Computed values

Calculations on monoclinic Au2Ge2Rh2S3Se5 (space group No. 8) with hybrid DFT (HSE06) yield a mean nearest-neighbour (NN) distance of sulfur for a coordination number of 4 of 2.384 angstrom and a mean nearest-neighbour (NN) distance of selenium for a coordination number of 4 of 2.552 angstrom.

Calculations on tetragonal AlMoRu (space group No. 107) with hybrid DFT (HSE06) yield a DOS near EF (about ±0.4 eV) of 0.388 states/eV per atom.

With hybrid DFT (HSE06), we obtain for the (100) surface of Ir2CuO6 (space group P42/mnm) (6.7 Å film) a work function Φ of 6.97 eV.

With vdW-DF-C09, we obtain for a thin (010)-oriented layer of GaIrLaY (around 10 Å in thickness, indices relative to the ordered structure's axes, outermost Ga exchanged for Sn) a work function Φ of 2.75 eV.

With DFT (r2SCAN), we obtain for Sc4P3S (space group Cmmm) a mean atomic volume of 18.5 Å³/atom.

With DFT-LDA, we obtain for a free-standing 2D crystal of orthorhombic F4Zr (space group No. 68) (1L) an E_vac − E_CBM of 4.58 eV.

With MACE-MPA-0 (machine-learned potential), we obtain for NbW3Mo8 (space group Cmmm) a ΔEf of -0.03 eV atom⁻¹.

Calculations on substitutional N on the O site (next to 2 Ge) in orthorhombic AlGeO5Y (space group No. 55) (substituted fraction x = 1/20) with r²SCAN0 yield a computed widest gap in the density of states around EF of 3.455 eV, a computed E_LUMO − E_HOMO of 3.371 eV, a M_tot per cell of 1 μB and a largest atomic spin magnetic moment of 0.696 μB.

With rev-vdW-DF2, we obtain for Y4Al3FeI4 (space group Cm) a mean atomic volume of 28.9 Å³/atom.

Calculations on a tetragonal InPd4Y5(1 0 1) slab (space group No. 123) (6.9 Å thick layer) with DFT (r2SCAN) yield a work function Φ of 3.81 eV.

With r²SCAN+rVV10, we obtain for substitutional In on the Pt site in rhombohedral Ba4O6Pt (space group No. 167) (substituted fraction x = 1/4) a largest atomic spin magnetic moment of 0.122 μB.

Calculations on a trigonal C4MoSi2W(11-20) slab (space group No. 156) (7.7 Å thick layer) with DFT (r2SCAN) yield an E_vac − E_CBM of 4.67 eV.

Calculations on the (100) surface of MgNi2P2 (space group I4/mmm) (11.5 Å film) with MACE-MPA-0 (machine-learned potential) yield a surface energy γ of 0.88 J m⁻².

Experimentally, Lu2O7Si2 (C2/m) has a volume of 12.51 Å³/atom (293 K, diffraction). With DFT (r2SCAN), we obtain for monoclinic Lu2O7Si2 (space group No. 14) a mean atomic volume of 12.4 Å³/atom.

With OFR2, we obtain for a neutral interstitial H atom in orthorhombic FSeY (space group No. 62) (24-atom supercell) a M_tot per cell of 1 μB and a largest atomic spin magnetic moment of 0.186 μB.

With N12, we obtain for a neutral Zr vacancy in tetragonal Pd3Sc2Zr (space group No. 123) (24-atom host supercell, chemical potentials taken from the elemental phases) (remark: doubtful: it includes the strain energy of another functional's geometry) a defect formation enthalpy ΔHf of 2.27 eV.

Calculations on a neutral Ga-on-In antisite in InGaB2As4 (space group P1) (32-atom cell, from the pure elements) with SevenNet-l3i5 (machine-learned potential) yield a defect formation enthalpy ΔHf of -0.47 eV.

With HISS, we obtain for the (100) surface of LaNiCuSi2 (space group I-4m2) (8.2 Å film) (remark: doubtful: it includes the strain energy of another functional's geometry) a surface energy γ of 1.62 J m⁻².

Calculations on triclinic BaBiO3 (space group No. 2) with DFT (r2SCAN) yield an optical transition energy (median) of 2.668 eV.

Calculations on a monoclinic C4MoTi2W(0 1 0) slab (space group No. 12) (6.1 Å thick layer) with DFT (r2SCAN) yield a surface energy γ of 3.13 J m⁻².

Calculations on Gd substituting for Sr in Sr2CuO3 (space group Immm) (1 in 10) with DFT (PBEsol) yield a substitution energy of -1.61 eV.

Calculations on a neutral Si antisite on the Mo site in monoclinic MoO6Si2 (space group No. 15) (36-atom supercell) with PBEsol+DMFT yield a largest long-lived d-shell local moment in the paramagnetic state of 0.714 μB and a maximum instantaneous local moment of a d shell of 1.662 μB.

Calculations on YCuSi (space group P63/mmc) with hybrid DFT (HSE06) yield a DOS near EF (about ±0.4 eV) of 0.264 states/eV per atom.

With DFT (PBEsol), we obtain for a thin (100)-oriented layer of Ca2CuFeO3S (around 8 angstroms thick, outermost iron swapped out for cobalt) a computed E_gap of 0.00 eV.

Calculations on substitutional Cu on the Ni site (next to 8 Al, 5 Ni and 1 Ru) in orthorhombic Al6Co2Ni3Ru (space group No. 25) (substituted fraction x = 1/6) with DFT (r2SCAN) yield a unit-cell parameter a of 2.940 angstrom, a lattice parameter b of 5.776 angstrom, a c lattice constant of 8.504 angstrom, an avg. dopant–NN distance (14 neighbors) of 2.690 angstrom and a change in average atomic volume of 0.764 %.

With hybrid DFT (HSE06), we obtain for substitutional Ti on the Sn site in monoclinic BaLa2O6Sn (space group No. 14) (substituted fraction x = 1/4) a computed widest gap in the density of states around EF of 4.909 eV and a computed E_LUMO − E_HOMO of 4.909 eV.

With DFT (r2SCAN), we obtain for monoclinic Au2Mg3Zn4 (space group No. 12) a mean atomic volume of 17.6 Å³/atom.

With DFT (r2SCAN), we obtain for substitutional Au on the Fe site in tetragonal FePt2Zn (space group No. 123) (substituted fraction x = 1/8) a substitution energy of 1.02 eV.

With DFT (PBEsol), we obtain for Zn substituting for Pd in Y2PdGa (space group P21/m) (1 in 8) a substitution energy of 1.14 eV.

With DFT (PBEsol), we obtain for a tetragonal Al5Ni2Pt2Ru(1 1 0) slab (space group No. 99) (6.4 Å thick layer) (remark: doubtful) a DOS near EF (about ±0.2 eV) of 0.458 states/eV per atom.

With DFT (PBEsol), we obtain for tetragonal FeIr9V2 (space group No. 123) (remark: not the ground state) a DOS near EF (about ±0.4 eV) of 0.773 states/eV per atom, a DOS spin polarization near EF of 3.96 % and a largest atomic spin magnetic moment of 2.741 μB.

Calculations on tetragonal AgAlCu (space group No. 107) with DFT-LDA yield a computed E_gap of 0.00 eV.